Computed values

| crystal | symmetry | case | method | remark | result | experiment |
|---|---|---|---|---|---|---|
| Ga2AlP2As | Pmm2 | - | hybrid DFT (HSE06) | - | calculated band gap Eg 2.0 eV | - |
| CsGeBiBr6 | P312 | - | hybrid DFT (HSE06) | - | electron band mass 0.67 m_0 | - |
| Sc3In3TiSe8 | R-3m | - | DFT-PBEsol | - | VRH shear modulus G 29.03 GPa; Hill Young's modulus EH 70.67 GPa; C11 87.11 GPa; C12 21.91 GPa; C13 22.04 GPa; C33 70.10 GPa | - |
| Y8Te3Se | Amm2 | - | MACE-MPA-0 (machine-learned potential) | - | atomic volume 27 Å3/atom | - |
| hexachlorobenzene (C6Cl6) | P2_1/c | - | DFT (r2SCAN) | - | calculated direct gap Eg,dir 3.849 eV | - |
| Zn4SiGeO8 | C2/m | - | rigid-ion Morse (force field) | without LO-TO splitting | top zone-centre optical mode 886 cm^-1 | - |
| Zr2Mo2C3N | R-3m | - | SevenNet-l3i5 (machine-learned potential) | without LO-TO splitting | top zone-centre optical mode 666 cm^-1 | - |
| Ru3Co3Ni | I4mm | (001) biaxial strain, ε = -4.5% | HSEsol | doubtful: the cells may be in different spin or electronic states, so their differences needn't come from the stated change | magnetic moment per atom 1.2 μB per atom | - |
| VPbGe | P3_112 | - | MS1 | - | magnetic moment per atom 0.3 μB per atom | - |
| TiRh | Pmma | - | DFT (r2SCAN) | - | atomic volume 15 Å3/atom | TiRh (P4/mmm): volume = 14.60 Å³/atom (diffraction) |
| C18Br2F10N2S2 | P2_1/c | at 8 gigapascals | HSE06+D3 | - | longest F bond length in the first coordination shell 1.330 Å; relative volume change -24.00 % | - |
| SrSn2NiF8 | P2/m | - | PBEsol+SOC | - | largest on-site spin moment 1.639 μB; maximum absolute local orbital moment 0.165 μB | - |
| Al6Pd5Ni | Immm | - | DFT-PBEsol | - | atomic volume 14 Å3/atom | - |
| C16H8Br2As2O2 | P21/c | - | r2SCAN+D3(BJ) | doubtful: the cells may differ in a second way, such as a distortion that only some of them made, so their differences needn't come from the stated change | calculated band gap Eg 0.8 eV | - |
| Ni3SbI3 | Pm | on the lattice of Zn3SbI3 | DFT (r2SCAN) | - | mean NN distance 2.599 Å; ⟨dNN⟩ (Ni site, 4-fold coordination) 2.635 Å | - |
| In4Al3Sb7 | R3m | - | hybrid DFT (HSE06) | - | atomic volume 33 Å3/atom | - |
| Ag6BiSbO8 | R3 | in the Ag6BiAsO8 lattice | TM | - | average DOS within approximately ±0.4 eV of the Fermi level 0.293 states/eV per atom | - |
| Sn4TeS7 | P3m1 | - | r2SCAN-L | - | hole effective mass (harmonic mean over directions) 0.566 m_0 | - |
| AgCu4S4 | P-3m1 | - | DFT-PBEsol | - | average DOS within approximately ±0.2 eV of the Fermi level 0.245 states/eV per atom | - |
| Co2RhNi2Al5 | Amm2 | +1% (010) biaxial strain, out-of-plane dimension fixed | DFT-PBEsol | doubtful: the k-mesh, or the interpolation on it, may be too coarse | average DOS within approximately ±0.2 eV of the Fermi level 0.544 states/eV per atom | - |
| TaNb2Si2 | P4/mbm | (110) biaxial strain, ε = +1.6% | DFT (r2SCAN) | - | atomic volume 16 Å3/atom | - |
| Sc2BiSb | P6_3/mmc | - | r2SCAN-L | - | average DOS within approximately ±0.4 eV of the Fermi level 0.256 states/eV per atom | - |
| Mg2Cd3Hg3Se2Te6 | P1 | - | DFT (r2SCAN) | - | atomic volume 33 Å3/atom | - |
| ZrCrIr6 | P4/mmm | - | MACE-MPA-0 (machine-learned potential) | - | compression modulus 295 GPa | - |